Simulation summary

When Ge_i^× in ordered Si2.5Ge0.5N4 in Pm, #6 (28-atom supercell) is calculated with PBE0@PBE, the calculated widest band gap in the vicinity of the Fermi level is 2.918 eV and the calculated E_LUMO − E_HOMO is 2.183 eV.

We ran GGA-PBE on RbBr in Immm, #71 (with +3% equibiaxial strain applied parallel to (110)) and found that its calculated widest band gap in the vicinity of the Fermi level is 4.046 eV and its calculated E_LUMO − E_HOMO is 4.046 eV. Experiment gives unstrained RbBr (rocksalt, Fm-3m) a band gap of 7.4 eV.

When a neutral Cu interstitial in Ba2ZrTiO6 in Cm (30-atom cell) is calculated with r2SCAN+rVV10 (remark: doubtful), the calculated widest band gap in the vicinity of the Fermi level is 1.564 eV. In experiments on undoped Ba2ZrTiO6 (alloy, Pm-3m), the band gap is 3.3 eV (diffuse reflectance).

When a neutral Zn vacancy in wurtzite ZnO in P63mc (36-atom cell) is calculated with GGA-PBEsol (remark: doubtful: the moment doesn't fit the electron count, so bands are partly filled on this k-mesh), the calculated widest band gap in the vicinity of the Fermi level is 0.812 eV and the calculated E_LUMO − E_HOMO is 0.000 eV. Experiment gives undoped ZnO (wurtzite, P63mc) a band gap of 3.35 eV (300 K, direct).

When Al_i^× in ordered In0.5Ga0.5AlO3 in R3, #146 (40-atom supercell) is calculated with GGA-PBEsol, the calculated widest band gap in the vicinity of the Fermi level is 2.306 eV and the calculated E_LUMO − E_HOMO is 0.000 eV.

When V_In^× in CdIn2Se4 in P-42m, #111 (28-atom supercell) is calculated with r²SCAN, the calculated widest band gap in the vicinity of the Fermi level is 1.144 eV and the calculated E_LUMO − E_HOMO is 0.000 eV. In the lab, undoped CdIn2Se4 (α, P-42m) shows a band gap of 1.51 eV (300 K, indirect, absorption).

When V_C^× (site 1 of 2) in 4H-SiC (32-atom supercell) is calculated with PBE+D3, the calculated widest band gap in the vicinity of the Fermi level is 0.832 eV and the calculated E_LUMO − E_HOMO is 0.025 eV. Measurements on undoped SiC (4H, P63mc) find a band gap of 3.26 eV (300 K).

When MgZn2O3 in P3m1 is calculated with HSEsol, the calculated widest band gap in the vicinity of the Fermi level is 2.917 eV and the calculated E_LUMO − E_HOMO is 2.917 eV. In the lab, MgZn2O3 (alloy, P63mc) shows a band gap of 3.99 eV (film, optical transmission).

When Mo_Nb (site 2 of 2) in LaYNb2O8 in C2, #5 (1 out of 4) is calculated with HSE06+D3(BJ)-ATM, the calculated widest band gap in the vicinity of the Fermi level is 2.270 eV, the calculated E_LUMO − E_HOMO is 1.842 eV, the total magnetic moment per cell is 1 μB and the maximum local spin moment is 0.463 μB.

We ran PBE+D3(BJ) on CeZrO2S2 in R3m, #160 and found that its calculated widest band gap in the vicinity of the Fermi level is 1.109 eV and its calculated E_LUMO − E_HOMO is 1.109 eV.

When alpha-quartz SiO2 in P3121, #152 is calculated with HSE06@PBE, the calculated widest band gap in the vicinity of the Fermi level is 7.544 eV and the calculated E_LUMO − E_HOMO is 7.544 eV. When SiO2 (P3121) is measured, the band gap is 9.0 eV (quartz, approximate).

We ran mBJ on beta-Si3N4 and found that its calculated widest band gap in the vicinity of the Fermi level is 5.789 eV and its calculated E_LUMO − E_HOMO is 5.789 eV. Experiment gives Si3N4 (γ, spinel, Fd-3m) a band gap of 5.05 eV (direct).

We ran r²SCAN on V_Si^× in chalcopyrite MgSiN2 (32-atom supercell) and found that its calculated widest band gap in the vicinity of the Fermi level is 1.945 eV and its calculated E_LUMO − E_HOMO is 0.847 eV. Measurements on undoped MgSiN2 (wurtzite-type superstructure, orthorhombic, Pna21) find a band gap of 5.6 eV (powder, X-ray absorption and emission spectroscopy).

We ran revPBE on cubic BaSnO3 and found that its calculated widest band gap in the vicinity of the Fermi level is 0.624 eV and its calculated E_LUMO − E_HOMO is 0.624 eV. Measurements on BaSnO3 (Pm-3m) find a band gap of 3.1 eV (perovskite).

We ran DFT-LDA on Ta_Hf in CdHfO3 in R3c, #161 (1 out of 6) and found that its calculated widest band gap in the vicinity of the Fermi level is 2.174 eV and its calculated E_LUMO − E_HOMO is 0.000 eV.

When Cr_Mo in MoSeTe in P63mc, #186 (doped with 25% chromium) is calculated with r²SCAN (remark: doubtful), the calculated widest band gap in the vicinity of the Fermi level is 0.207 eV and the calculated E_LUMO − E_HOMO is 0.207 eV.

When Pb_Al (site 2 of 2) in ordered Ga0.5Al0.5N in P3m1, #156 (1 out of 8) is calculated with GGA-PBE, the calculated widest band gap in the vicinity of the Fermi level is 1.654 eV and the calculated E_LUMO − E_HOMO is 0.000 eV.

We ran r2SCAN+rVV10 on V_Se^× (site 2 of 3) in As2Se3 in C2/m, #12 (30-atom supercell) and found that its calculated widest band gap in the vicinity of the Fermi level is 0.648 eV and its calculated E_LUMO − E_HOMO is 0.648 eV. Measurements on undoped As2Se3 (amorphous) find an optical gap of 1.76 eV (300 K, liquid quenched).

When Zn_Ga in GaAl2P3 in P3m1, #156 (1 out of 4) is calculated with DFT-LDA, the calculated widest band gap in the vicinity of the Fermi level is 1.230 eV and the calculated E_LUMO − E_HOMO is 0.000 eV.

When ordered Mg0.8Zn0.2O in R-3m, #166 is calculated with GGA-PBE, the calculated widest band gap in the vicinity of the Fermi level is 3.239 eV and the calculated E_LUMO − E_HOMO is 3.239 eV.

We ran PBE0@PBE on beta-Y2Si2O7 and found that its calculated widest band gap in the vicinity of the Fermi level is 7.482 eV and its calculated E_LUMO − E_HOMO is 7.482 eV.

We ran mBJ on S_Se^× (site 1 of 3) in Zn6S2Se3Te in P3m1, #156 (36-atom supercell) and found that its calculated widest band gap in the vicinity of the Fermi level is 1.635 eV and its calculated E_LUMO − E_HOMO is 1.635 eV.

When a neutral I vacancy in Tl3Cl2I in P-6m2 (24-atom cell) is calculated with GGA-PBEsol, the calculated widest band gap in the vicinity of the Fermi level is 1.729 eV and the calculated E_LUMO − E_HOMO is 0.000 eV.

We ran GGA-PBE on W_Ta in ferroelectric LiTaO3 (1 out of 8) and found that its calculated widest band gap in the vicinity of the Fermi level is 3.026 eV and its calculated E_LUMO − E_HOMO is 0.000 eV. Experimentally, undoped LiTaO3 (R3c) has a band gap of 4.7 eV.